DFT results

| crystal | space group | system | observed | method | remark | result |
|---|---|---|---|---|---|---|
| ZnCd3S4 | Cm | P1 order with 46% unlike pairs | - | MACE-MPA-0 (machine-learned potential) | - | volume per atom 24.6 Å^3/atom |
| Ga3AlAs2Bi2 | Pm | +2% biaxial strain in the (001) plane | - | r²SCAN | - | electronic density of states near the Fermi level (within about 0.2 eV) 0.059 states/eV per atom |
| TlAlH4 | I4/mcm | +1.5% biaxial strain in the (001) plane | - | CHGNet 0.3.0 (machine-learned potential) | - | energy relative to the unstrained structure 0.763 meV atom⁻¹; average in-plane stress (tensile positive) 0.617 GPa |
| rock-salt aluminium nitride | - | - | a = 4.045 Å (powder); AlN (hexagonal, P63mc): density = 3.26 g/cm³ (theoretical) | r²SCAN | - | cell parameter a 4.034 angstrom; D_calc 4.148 g/cc; average nearest-neighbor distance 2.017 angstrom; shortest bond length from Al to its first coordination sphere 2.017 angstrom; longest Al bond length in the first coordination shell 2.017 angstrom |
| BiSbS3 | Cm | - | - | r2SCAN+D3(BJ) | - | D_calc 5.623 g/cc; average nearest-neighbor distance 2.702 angstrom; cell parameter a 18.80 angstrom; b-axis lattice constant 3.946 angstrom; unit-cell edge length c 13.06 angstrom; ∠(a, c) of the conventional cell 128.6 deg |
| titanium disilicide (TiSi2) | Fm-3m | - | TiSi2 (Fddd): volume = 14.14 Å³/atom (diffraction) | AM05 | - | volume per atom 16.8 Å^3/atom |
| Fe2IrPtNi4 | Pmm2 | - | - | PET-OMat-S (machine-learned potential) | - | volume per atom 12.2 Å^3/atom |
| Hg4Se3S | P-43m | - | - | PBE+D3(BJ)+U | - | volume per atom 28.6 Å^3/atom |
| Na5InSe2S2 | P21 | +1% uniaxial strain along [001] | - | PBE0@PBE | - | calculated Eg 3.36 eV |
| LaYSc2O6 | P-3m1 | - | - | RPBE | - | direction-averaged hole mass mh (harmonic mean) 1.661 m₀ |
| HfZrTi2Si8 | Cm | - | - | GGA-PBE | - | calculated Eg 0.00 eV |
| KCu3O2 | R-3m | - | - | SevenNet-l3i5 (machine-learned potential) | without LO-TO splitting | ω_max(Γ) 526 cm^-1 |
| Tl3Mg | P63/mmc | +3% uniaxial strain along [11-20] | - | r²SCAN | - | electronic density of states near the Fermi level (within about 0.2 eV) 0.427 states/eV per atom |
| Ta3SnS6 | P63/mcm | - | - | r²SCAN | doubtful: it includes the strain energy of another functional's geometry | formation energy -1.13 eV atom⁻¹ |
| Pt2TlS3 | P-3m1 | +1.5% biaxial strain in the (0001) plane | - | HSE06@PBE | - | calculated Eg 1.59 eV |
| InGa2Sb2As | P3m1 | - | - | GGA-PBEsol | - | formation energy -0.11 eV atom⁻¹ |